{"formula": "Al4CuCo", "sg": "R-3m", "case": "on the lattice of PtCuAl4", "xc": "LDA", "calculated band gap [eV]": 0.00}
{"formula": "ZrHfLa2Ge2", "sg": "C2/m", "xc": "r2SCAN", "calculated band gap [eV]": 0.00}
{"formula": "KSnHI2", "sg": "P21/m", "case": "on the lattice of KSnFI2", "xc": "HSE06", "calculated band gap [eV]": 3.00}
{"formula": "plumbic oxide", "sg": "I4/m", "case": "-4.5% uniaxial strain along [110]", "xc": "DSH+SOC", "calculated band gap [eV]": 2.25, "measured": "unstrained PbO2 (β, P42/mnm): optical gap 1.7 eV"}
{"formula": "Al3CuAg2", "sg": "Cmmm", "case": "on the lattice of Ru2CuAl3", "xc": "r²SCAN+rVV10", "calculated band gap [eV]": 0.00}
{"formula": "Mo4Cu", "sg": "P-1", "xc": "HISS", "calculated band gap [eV]": 0.00}
{"formula": "MgCd2Te3", "sg": "Cmc21", "case": "-2.25% uniaxial strain along [001]", "xc": "HSE06", "calculated band gap [eV]": 2.14}
{"formula": "Rh2MgCaC2", "sg": "Fmmm", "xc": "AM05", "calculated band gap [eV]": 0.00}
{"formula": "Al2Te3", "sg": "Cc", "case": "at 2 GPa", "xc": "TPSSh", "calculated band gap [eV]": 1.99, "measured": "Al2Te3 (phase not stated) at ambient pressure: band gap 2.5 eV"}
{"formula": "Li2RbCsI4", "sg": "Imm2", "xc": "DSH", "calculated band gap [eV]": 6.29}
{"formula": "VNbN2", "sg": "Pmm2", "case": "3 + 3 superlattice", "xc": "PBEsol", "calculated band gap [eV]": 0.00}
{"formula": "cotunnite-type plumbous bromide", "sg": "Pnma", "xc": "TPSS", "calculated band gap [eV]": 3.25, "measured": "optical gap 3.97 eV (8 K, polarized reflectance)"}
{"formula": "ordered PbGe0.25Sn0.75", "sg": "P-43m", "xc": "PBEsol+SOC", "calculated band gap [eV]": 0.00}
{"formula": "SnLi2N2", "sg": "P-3m1", "xc": "WC", "calculated band gap [eV]": 2.03}
{"formula": "SnGaV4", "sg": "P4/mmm", "xc": "r2SCAN", "calculated band gap [eV]": 0.00}
{"formula": "In3P2Sb", "sg": "Cm", "xc": "HSE06", "calculated band gap [eV]": 0.19}
{"formula": "CuIrHf", "sg": "Cmcm", "case": "-1.6% biaxial strain in the (010) plane", "xc": "HSE06", "calculated band gap [eV]": 0.00}
{"formula": "Al4AgNiIr2", "sg": "Cmmm", "xc": "HISS", "calculated band gap [eV]": 0.00}
{"formula": "SnCs2Br3ClI2", "sg": "Fmm2", "xc": "rVV10", "calculated band gap [eV]": 0.73}
{"formula": "Ag5Sr", "sg": "F-43m", "case": "on the lattice of LaAg5", "xc": "HSE06", "calculated band gap [eV]": 0.00}
{"formula": "chalcopyrite zinc tin diarsenide", "xc": "r²SCAN+D3(BJ)+SOC", "calculated band gap [eV]": 0.31, "measured": "band gap 0.7 eV"}
{"formula": "rhombohedral Sb", "sg": "R-3m", "case": "+1% biaxial strain in the (11-20) plane", "xc": "HSE06", "calculated band gap [eV]": 0.00, "measured": "unstrained Sb (amorphous): band gap 0.1 eV"}
{"formula": "ordered Ga0.6Al0.4Sb", "sg": "R3m", "xc": "HSE06", "calculated band gap [eV]": 0.96, "measured": "Ga0.6Al0.4Sb (alloy, F-43m): band gap 1.16 eV (300 K, cast ingot, p-type 8.6e17 to 2.8e18 cm-3, optical)"}
{"formula": "IrPd7", "sg": "Fm-3m", "xc": "HSE06", "calculated band gap [eV]": 0.00}
{"formula": "SrCaAuAs", "sg": "F-43m", "case": "on the lattice of SrCaAuSb", "xc": "TASK", "calculated band gap [eV]": 1.27}
{"formula": "Nb2Ag", "sg": "I4/mcm", "xc": "LDA", "calculated band gap [eV]": 0.00}
{"formula": "CaMgRh2N2", "sg": "P4/mmm", "xc": "HSE12s", "calculated band gap [eV]": 0.00}
{"formula": "AuLaAs", "sg": "P3m1", "xc": "MS-B86bl", "calculated band gap [eV]": 0.00}
{"formula": "CdBeSSe", "sg": "Pmn21", "xc": "RS-DDH", "calculated band gap [eV]": 3.23}
{"formula": "VGa", "sg": "Cmcm", "case": "+0.75% biaxial strain in the (001) plane", "xc": "r²SCAN+SOC", "calculated band gap [eV]": 0.00, "measured": "unstrained VGa (phase not stated): band gap 0 eV (a metal, no gap)"}
{"formula": "Cd2MgHg2ZnS6", "sg": "Cm", "case": "-2% biaxial strain in the (001) plane", "xc": "HSE06", "calculated band gap [eV]": 1.83}
{"formula": "InScGaN3", "sg": "Imm2", "xc": "r²SCAN+rVV10", "calculated band gap [eV]": 1.69}